DFT-r2SCAN gives Zr2N2S in No. 164 a calculated minimum vertical gap between the valence and conduction bands of 1.95 eV. DFT-HSE06 predicts that HfS3 in No. 11 has a calculated minimum vertical gap between the valence and conduction bands of 2.02 eV. Experimentally, HfS3 (monoclinic ZrSe3-type, P21/m) has a smallest direct gap of 2.3 eV (nanostructure, UV-vis-NIR absorption). DFT-HSE06 predicts that ZrMgF6 in No. 148 has a calculated minimum vertical gap between the valence and conduction bands of 9.25 eV. DFT-HSE06 gives Ga2SrP2 in No. 194 a calculated minimum vertical gap between the valence and conduction bands of 1.15 eV. HSEsol gives InCs2H3 in No. 164 a calculated minimum vertical gap between the valence and conduction bands of 1.60 eV, a D_calc of 3.87 g/cc and an energy above the lowest-energy combination of other phases of 27 meV/atom. DFT-HSE06 predicts that LaLuSc2O6 in Pmc21 has a calculated minimum vertical gap between the valence and conduction bands of 6.12 eV. DFT-HSE06 gives NbBr2Cl2 in Immm a calculated minimum vertical gap between the valence and conduction bands of 2.05 eV. DFT-r2SCAN gives SrTl2Cl4 in No. 123 a calculated minimum vertical gap between the valence and conduction bands of 3.94 eV. DFT-HSE06 gives SrTeO2F4 in No. 11 a calculated minimum vertical gap between the valence and conduction bands of 4.95 eV. DFT-PBE gives Ruddlesden-Popper Ba2SnO4 in I4/mmm a calculated minimum vertical gap between the valence and conduction bands of 2.88 eV. DFT-HSE06 gives BeGeB2O6 in No. 148 a calculated minimum vertical gap between the valence and conduction bands of 6.58 eV. DFT-HSE06 predicts that AgKCsSb in No. 62 has a calculated minimum vertical gap between the valence and conduction bands of 1.52 eV. DFT-HSE06 predicts that AuCuCs2Br6 in No. 139 has a calculated minimum vertical gap between the valence and conduction bands of 0.92 eV. DFT-PBE gives BiLuTeO6 in No. 18 a calculated minimum vertical gap between the valence and conduction bands of 2.64 eV. r2SCAN+U predicts that Fe7O12 in No. 2 has a calculated minimum vertical gap between the valence and conduction bands of 0.34 eV. HSE06+D3 gives PdS2 in No. 2 (spin-restricted) a calculated minimum vertical gap between the valence and conduction bands of 1.67 eV and a D_calc of 5.21 g/cc. As measured, PdS2 (orthorhombic, Pbca) has a density of 4.71 g/cm³. DFT-HSE06 predicts that Pt2SeBr2 in No. 15 has a calculated minimum vertical gap between the valence and conduction bands of 1.86 eV. DFT-HSE06 predicts that HfLu2BaO6 in No. 146 has a calculated minimum vertical gap between the valence and conduction bands of 6.12 eV, a calculated band-gap energy (incl. SOC) of 6.09 eV, a D_calc of 8.78 g/cc and an energy above the lowest-energy combination of other phases of 83 meV/atom. DFT-HSE06 gives CrOBr in No. 59 a calculated minimum vertical gap between the valence and conduction bands of 3.02 eV. DFT-HSE06 predicts that BaBeBF7 in No. 160 has a calculated minimum vertical gap between the valence and conduction bands of 9.38 eV. DFT-HSE06 predicts that Ca2BaBr6 in No. 14 has a calculated minimum vertical gap between the valence and conduction bands of 5.50 eV. DFT-r2SCAN predicts that BiLiNa2O4 in No. 13 has a calculated minimum vertical gap between the valence and conduction bands of 1.80 eV. DFT-HSE06 predicts that Li3SF in No. 221 has a calculated minimum vertical gap between the valence and conduction bands of 5.74 eV. DFT-HSE06 gives Co3Mg2O6 in No. 12 a calculated minimum vertical gap between the valence and conduction bands of 3.16 eV. DFT-HSE06 predicts that Ra2BiO3I in P4/nmm has a calculated minimum vertical gap between the valence and conduction bands of 2.04 eV. DFT-HSE06 predicts that YP in No. 216 has a calculated minimum vertical gap between the valence and conduction bands of 2.37 eV, a D_calc of 3.21 g/cc and an energy above the lowest-energy combination of other phases of 573 meV/atom. Measurements on YP (Fm-3m) find a band gap of 1.0 eV and a density of 4.32 g/cm³ (X-ray). HSEsol predicts that BeZn2MgTe4 in No. 82 has a calculated minimum vertical gap between the valence and conduction bands of 2.77 eV, a D_calc of 5.09 g/cc and an energy above the lowest-energy combination of other phases of 28 meV/atom. r2SCAN0 predicts that AcP3O9 in No. 20 has a calculated minimum vertical gap between the valence and conduction bands of 8.47 eV, a D_calc of 4.03 g/cc and an energy above the lowest-energy combination of other phases of -13 meV/atom. r2SCAN+rVV10 gives ZrAgCl7 in No. 12 a calculated minimum vertical gap between the valence and conduction bands of 0.59 eV. r2SCAN+U predicts that MnRuBr6 in P-31m has a calculated minimum vertical gap between the valence and conduction bands of 0.31 eV. DFT-HSE06 gives Au2Li8S5 in No. 87 a calculated minimum vertical gap between the valence and conduction bands of 2.97 eV. DFT-HSE06 predicts that HfCaN2 in No. 129 has a calculated minimum vertical gap between the valence and conduction bands of 2.89 eV and a D_calc of 6.51 g/cc.